r2SCAN+rVV10 gives BaLa₂Mo₂O₃N₄ in I4/mmm a formation energy of -1.99 eV/atom.
HSEsol predicts that Cu₂MgS₂ in P4₂/nmc has a formation energy of -0.76 eV/atom.
In experiments on RbMnF3 (Pm-3m), the Néel temperature is 82.9 K. r2SCAN+U fit to orders, Monte Carlo predicts that cubic perovskite RbMnF₃ (transition: Néel) has an antiferromagnetic ordering temperature T_N by total-energy mapping of 75 K.
PET-OMat, harmonic (on a structure that the potential relaxed and DFT didn't) gives CoGa2 in P4/mmm a lowest Γ-point optical phonon frequency from a machine-learned potential (negative if imaginary) of 106 cm-1, a maximum phonon frequency at Γ from a machine-learned interatomic potential (no NAC) of 232 cm-1, a MLIP-predicted frequency of the softest cell-doubling mode (negative for an unstable mode) of 51 cm-1, a most negative phonon frequency (MLIP, 0 if no imaginary modes) of 0 cm-1, a highest phonon frequency from a machine-learned interatomic potential of 269 cm-1 and an average phonon frequency from a machine-learning interatomic potential of 162 cm-1.
Experimentally, BaIn2Se4 (Fddd) has a band gap of 2.62 eV (single crystal, 11 K, optical energy gap). HSE06 predicts that BaIn₂Se₄ in I422 has a calculated smallest direct band-gap energy E_g,dir of 2.86 eV.
r2SCAN+U gives Mn₃O₈ in R3̄m a maximum local moment m_max of 2.60 μ_B, a μ_0M of 0.48 T, an abs(P(E_F)) of 100 % and an energy of the lowest non-ferromagnetic order relative to the ferromagnetic state of 50 meV per magnetic atom.
Experiment gives LiMn2O4 (Fd-3m) a volume of 10.03 Å³/atom (diffraction). r2SCAN gives LiMn₂O₄ in Imma a V/N of 9.9 Å^3/atom.
PBE gives IrAl3 in P63/mmc a V/N of 15.6 Å^3/atom.
r2SCAN+rVV10 predicts that PbBiO₂I in Cmcm has a calculated density of 8.59 g/cc, an E_compound − E_competing phases of -64 meV per atom and an atomisation energy per atom of 3.83 eV/atom.
r2SCAN predicts that GdPt₄Cd in F4̄3m has a calculated density of 16.01 g/cc, an E_compound − E_competing phases of -71 meV per atom, an atomisation energy per atom of 5.51 eV/atom and a DOS at the Fermi level of 0.33 per eV per atom.
PBE0 predicts that NaLi₂AlF₆ in I4₁/acd has a formation energy of -3.34 eV/atom.
r2SCAN predicts that CuPtO₂ in I4₁22 has a spin polarisation of the current along its most favourable direction of 0.0 %, a largest altermagnetic splitting between spin-up and spin-down bands of 0.00 eV, an average altermagnetic (AM) splitting of opposite-spin bands of 0.000 eV and an energy gain of the most stable altermagnetic configuration over the lowest non-altermagnetic one of -6.5 meV per magnetic atom.
In experiments on SmTl (Pm-3m), the volume is 28.09 Å³/atom (diffraction). PBE gives SmTl in Cmcm a V/N of 30.5 Å^3/atom.
r2SCAN+rVV10 gives AuScF₈ in C2/m a V/N of 16.7 Å^3/atom.
r2SCAN+U+rVV10 gives Mn₂GeO₅ in P1̄ (remark: the magnetic order is undecided) a maximum local moment m_max of 3.43 μ_B, a μ_0M of 1.16 T and an energy of the lowest non-ferromagnetic order relative to the ferromagnetic state of 0.1 meV per magnetic atom.
r2SCAN predicts that Ag5Fe3Al2O10 in Pm has a V/N of 13.2 Å^3/atom.
r2SCAN predicts that VSb in Cmcm has a calculated density of 6.82 g/cc, an E_compound − E_competing phases of -36 meV per atom, an atomisation energy per atom of 3.88 eV/atom and a DOS at the Fermi level of 0.18 per eV per atom.
r2SCAN+U gives KNiO₂ in C2/m a maximum local moment m_max of 1.03 μ_B, a μ_0M of 0.00 T and an energy of the lowest non-ferromagnetic order relative to the ferromagnetic state of -6 meV per magnetic atom.
r2SCAN predicts that Ho₅Tl₃ in Cmmm (remark: 4f moments left out) has a magnetic moment of 0.00 μB/atom.
r2SCAN predicts that CuCoF₆ in R3̄ has a B_0 of 61 GPa.
r2SCAN+U gives elpasolite-type K₂LiFeF₆ a calculated density of 3.32 g/cc and an E_compound − E_competing phases of -25 meV per atom.
r2SCAN predicts that BaGdSb in I4/mmm has a formation energy of -1.05 eV/atom.
r2SCAN gives Ba₃SiO₂ in Pm a V/N of 25.7 Å^3/atom.
r2SCAN+rVV10 gives AgCrOF₂ in I4/mcm a formation energy of -2.00 eV/atom.